Calculated properties

Q: What does hybrid DFT (HSE06) give for rutile ZnF₂ [P4₂/mnm]?
A: The volume is 11.8 Å^3/atom.
When it is measured, the volume is 11.56 Å³/atom (diffraction).

Q: What does r²SCAN+U+rVV10 give for Ca₂Ni₅O₁₂ [P1̄]?
A: The formation enthalpy is -1.29 eV/atom.

Q: What does G0W0 from r²SCAN, before the exciton give for Mg₂AlGe₂P₅ [C222₁]?
A: The computed G0W0 band gap without excitonic effects is 2.36 eV.

Task: estimate the hybrid DFT (HSE06) result for TlSbO₂ [C2/c].
Answer: computed E_gap 1.79 eV

Task: estimate the r²SCAN+rVV10 result for Rb₂PrTe₂Br [P3̄m1].
Answer: formation enthalpy -1.77 eV/atom

Task: estimate the DFT (r2SCAN) result for Gd4GaTe3 [P2/c].
Answer: bulk modulus K 57 GPa

Task: estimate the HSEsol result for TlMg₃Zn₈Te₁₂ [P1].
Answer: computed E_gap 0.82 eV

Q: What does DFT (r2SCAN) give for Co₂NiGe₇ [I4/mmm]?
A: The G is 54 GPa and the Young's modulus of elasticity is 142 GPa.

Task: estimate the DFT (PBEsol) result for a (111)-oriented LuPa₃N₄ surface [P4/nmm].
Answer: workfunction 2.38 eV

Task: estimate the DFT (r2SCAN) result for Ti₃C₂As [R3̄m].
Answer: volume 12.2 Å^3/atom

Task: estimate the the RPA on the rivals' mixture (on r²SCAN's orbitals) result for gamma-MoC.
Answer: RPA energy with respect to decomposition products -72 meV/atom

Q: What does the study of adsorption in HSE06+D4 (starting from r²SCAN's structures) give for a (100)-oriented AgFeS₂ surface [Pna2₁] (slab: large)?
A: The HSE06-D4 adsorption energy of CO is -0.30 eV.